Computed values

With PBEsol+DMFT, we obtain for Mn4Co4BiSb3 [P-43m] a largest lasting moment of a d shell in the paramagnet of 3.384 μB and a largest instantaneous moment of a d shell of 3.578 μB. Calculations on Cu2HgPbTe4 [I-42m] with DFT (r2SCAN) yield a density of states within about 0.2 eV of the Fermi level of 0.238 states/eV per atom. With PET-OMat-S (machine-learned potential), we obtain for ZrIr2Pt [P4/mmm] a formation energy of -0.85 eV/atom. With hybrid DFT (HSE06), we obtain for CdAlPSe [R3m] a computed band gap of 2.36 eV. With DFT (r2SCAN), we obtain for MgZnTe2 [Pmc21] (-2.4% biaxial strain in the (100) plane) (remark: without LO-TO splitting) a highest zone-center phonon frequency of 270 cm-1. With optB88-vdW, we obtain for Nb3W4Mo [P4/mmm] a density of states within about 0.2 eV of the Fermi level of 0.497 states/eV per atom. With DFT (PBEsol), we obtain for 3R beta-CuCNS [R3m] a lowest optical phonon at the zone centre (negative if imaginary) of 128.8 cm⁻¹, a mean electronic relative permittivity of 5.052, a long-wavelength refractive index (mean over directions) of 2.248 and a birefringence (extraordinary less ordinary index) of 0.578. With optB88-vdW, we obtain for Ba3ZrAl2O9 [P-3m1] a computed band gap of 0.00 eV. With DFT (PBEsol), we obtain for PdGa2 [I4/mcm] a volume of 16.1 Å³/atom. With DFT (r2SCAN), we obtain for BeCd2Zn2Te5 [R3m] a hole mass (harmonic mean over directions) of 0.303 m_e. With AM05, we obtain for Y2PtN2 [I4/mmm] (remark: doubtful: it includes the strain energy of another functional's geometry) a formation energy of -1.44 eV/atom. Calculations on Mg2Cd3ZnSe6 [P-4m2] with DD-r2SCANH yield a computed smallest direct gap of 2.756 eV. With HISS, we obtain for Zn4CuSi [P4/mmm] a volume of 16.3 Å³/atom. With DFT (PBEsol), we obtain for rubidium hydrosulfide [P2_1/m] a computed smallest direct gap of 3.043 eV. With rigid-ion Morse (force field), we obtain for delafossite CuAlO2 [R-3m] (+3% biaxial strain in the (10-10) plane) a volume of 10.3 Å³/atom. Experimentally, unstrained CuAlO2 (R-3m) has a volume of 10.04 Å³/atom (diffraction). With DFT (r2SCAN), we obtain for Co2NiAl3 [P4/mmm] a formation energy of -0.57 eV/atom. Calculations on CdHg2Zn3Te6 [P3m1] with r2SCANh yield a computed band gap of 0.89 eV. With DSH, we obtain for FrLiHgTeSe [C222_1] a computed band gap of 1.99 eV. Calculations on Y3AuAg2 [P-3m1] with BEEF-vdW yield a formation energy of -0.49 eV/atom. Calculations on Mn2Al2Ge [P-3m1] with hybrid DFT (HSE06) (remark: doubtful) yield a volume of 17.2 Å³/atom. With DFT (r2SCAN), we obtain for Mg2PdAg [P4/mmm] (remark: without LO-TO splitting) a highest zone-center phonon frequency of 286 cm-1. With OFR2, we obtain for Zr6NiGa2 [P-62m] (at 6 GPa) a volume of 18.6 Å³/atom. With DFT (r2SCAN), we obtain for Sc5In3N8 [Pmmm] a lowest optical phonon at the zone centre (negative if imaginary) of 107.4 cm⁻¹, a mean lattice thermal conductivity at 300 K of 13.47 W/(m K) and a mean lattice thermal conductivity at 300 K with a single isotope of each element of 13.48 W/(m K). Calculations on Ta2GeSi3 [C2] with DFT (LDA) yield a density of states within about 0.2 eV of the Fermi level of 0.288 states/eV per atom. Calculations on Ba2ZnPb [Fm-3m] with SevenNet-0 (machine-learned potential) yield a bulk modulus of 20 GPa. Calculations on Rh3Pt6Zn2Cd [C2/m] with r2SCAN+rVV10+SOC yield a formation energy of -0.27 eV/atom. With DFT (PBEsol), we obtain for MgCu2SiS2Se2 [Fmm2] a lowest optical phonon at the zone centre (negative if imaginary) of 59.57 cm⁻¹. Calculations on V2MoS5Te [P3m1] (on the lattice of W2MoS5Te) with rVV10 yield a net magnetic moment of 0.18 μB/atom. With HSE03+SOC, we obtain for NaCaMgInBr6 [R3] a computed band gap of 3.83 eV. Calculations on beta-Nb2C [P-31m] with mBEEF yield a formation energy of -0.54 eV/atom. When Nb2C (β, hexagonal) is measured, the formation enthalpy is -0.674 eV/atom (298 K). Calculations on YIn [Cmcm] with DFT (PBEsol) yield a lattice constant a of 3.903 Å, a lattice constant b of 11.79 Å, a lattice constant c of 4.627 Å, a density of 6.353 g/cm³ and a mean distance to the nearest neighbour of 3.059 Å. Calculations on NaAgF2 [P63/mmc] with PET-MAD-S 1.6 (machine-learned potential) yield a bulk modulus of 59 GPa.